ordered Zr$_{0.5}$Ti$_{0.5}$Se$_2$ in #164, (2,2) superlattice
functional: LDA
DOS near E$_F$ (about ±0.4 eV): 0.291 states/eV per atom

CrNbTiN$_3$ in #164
functional: LDA
DOS near E$_F$ (about ±0.4 eV): 0.551 states/eV per atom
spin polarization around the Fermi energy: 19.43 %
largest atomic spin magnetic moment: 1.926 Bohr magnetons

ordered FeSe$_{0.5}$Te$_{0.5}$ in #187
functional: r²SCAN
DOS near E$_F$ (about ±0.4 eV): 0.952 states/eV per atom
spin polarization around the Fermi energy: -47.82 %
largest atomic spin magnetic moment: 2.675 Bohr magnetons

Cu$_3$Pt$_2$Co in #156
functional: WC
DOS near E$_F$ (about ±0.4 eV): 0.685 states/eV per atom
spin polarization around the Fermi energy: -47.31 %
largest atomic spin magnetic moment: 1.840 Bohr magnetons

TaHfLi$_2$ in #25
functional: PBEsol
DOS near E$_F$ (about ±0.4 eV): 0.660 states/eV per atom

Ir
functional: PW91
DOS near E$_F$ (about ±0.4 eV): 0.988 states/eV per atom

RuFe2 in Fmmm
functional: RPBE
DOS near E$_F$ (about ±0.4 eV): 1.028 states/eV per atom
spin polarization around the Fermi energy: 9.28 %
largest atomic spin magnetic moment: 2.662 Bohr magnetons

MnP-type PdSi in Pnma
functional: r²SCAN
DOS near E$_F$ (about ±0.4 eV): 0.240 states/eV per atom

Heusler InMnNi$_2$
functional: LDA
DOS near E$_F$ (about ±0.4 eV): 0.695 states/eV per atom
spin polarization around the Fermi energy: -30.61 %
largest atomic spin magnetic moment: 3.325 Bohr magnetons
measured: ordered moment = 3.7 μB (for Mn, 15 K, XMCD)

NbSiC2 in P63mc
functional: PBEsol
DOS near E$_F$ (about ±0.4 eV): 0.397 states/eV per atom

B27 TiSi
functional: PBE
remark: doubtful: the average over energy may be far from the value at the Fermi level itself, and can even change the other way
DOS near E$_F$ (about ±0.4 eV): 0.401 states/eV per atom

ordered Ru$_2$ZnSn$_{0.5}$Ge$_{0.5}$ in #123, (2,2) superlattice
functional: optB88-vdW
DOS near E$_F$ (about ±0.4 eV): 0.994 states/eV per atom

PdPtFe$_2$ in #47
functional: revPBE
DOS near E$_F$ (about ±0.4 eV): 0.708 states/eV per atom
spin polarization around the Fermi energy: -46.91 %
largest atomic spin magnetic moment: 2.928 Bohr magnetons

ordered Sn$_{0.5}$Si$_{0.25}$Ge$_{0.25}$ in #13, (2,2) superlattice
functional: PBE
DOS near E$_F$ (about ±0.4 eV): 0.222 states/eV per atom

Ta4Nb2C3N3 in P-62m, 2 + 2 superlattice
functional: PBE
DOS near E$_F$ (about ±0.4 eV): 0.482 states/eV per atom

Bi2Zn in I4/mmm
functional: r²SCAN
DOS near E$_F$ (about ±0.4 eV): 0.441 states/eV per atom

MoZrN$_2$ in #187
functional: PBE
DOS near E$_F$ (about ±0.4 eV): 0.505 states/eV per atom

GaAlInN$_2$Sb in #8, (1,1) superlattice
functional: PBEsol
DOS near E$_F$ (about ±0.4 eV): 0.184 states/eV per atom

PtIrW$_4$Nb$_2$ in #6
functional: r²SCAN
DOS near E$_F$ (about ±0.4 eV): 0.943 states/eV per atom

NbTaCN in #25, (1,1) superlattice
functional: PBE
DOS near E$_F$ (about ±0.4 eV): 0.503 states/eV per atom

VSiC2 in P63mc
functional: PBE
DOS near E$_F$ (about ±0.4 eV): 0.542 states/eV per atom

CoPdNi2 in P2/m
functional: PBE
DOS near E$_F$ (about ±0.4 eV): 1.302 states/eV per atom
spin polarization around the Fermi energy: -72.39 %
largest atomic spin magnetic moment: 1.873 Bohr magnetons

TaMoSe$_2$S$_2$ in #187, (2,2) superlattice
functional: r²SCAN+rVV10
remark: doubtful
DOS near E$_F$ (about ±0.4 eV): 0.333 states/eV per atom

ordered Hf$_{0.5}$Ti$_{0.5}$Ge in #38
functional: PBE
DOS near E$_F$ (about ±0.4 eV): 0.540 states/eV per atom

NbTaCS in #44
functional: LDA
DOS near E$_F$ (about ±0.4 eV): 0.211 states/eV per atom

ReScCaSrO$_6$ in #166, (2,2) superlattice
functional: AM05
DOS near E$_F$ (about ±0.4 eV): 0.396 states/eV per atom

Ta$_2$CN in #25
functional: r²SCAN+SOC
DOS near E$_F$ (about ±0.4 eV): 0.507 states/eV per atom

Ag5CuIn2 in Pmm2
functional: PW91
DOS near E$_F$ (about ±0.4 eV): 0.323 states/eV per atom

HfVRe in Imma
functional: LDA
DOS near E$_F$ (about ±0.4 eV): 0.604 states/eV per atom

ordered Zr$_{0.5}$Ti$_{0.5}$Si$_{0.5}$Ge$_{0.5}$ in #6
functional: revTPSS
DOS near E$_F$ (about ±0.4 eV): 0.380 states/eV per atom

WTaSe$_4$ in #187
functional: LDA
DOS near E$_F$ (about ±0.4 eV): 0.370 states/eV per atom

PbSi2Ge3 in Imm2
functional: optB86b-vdW
DOS near E$_F$ (about ±0.4 eV): 0.095 states/eV per atom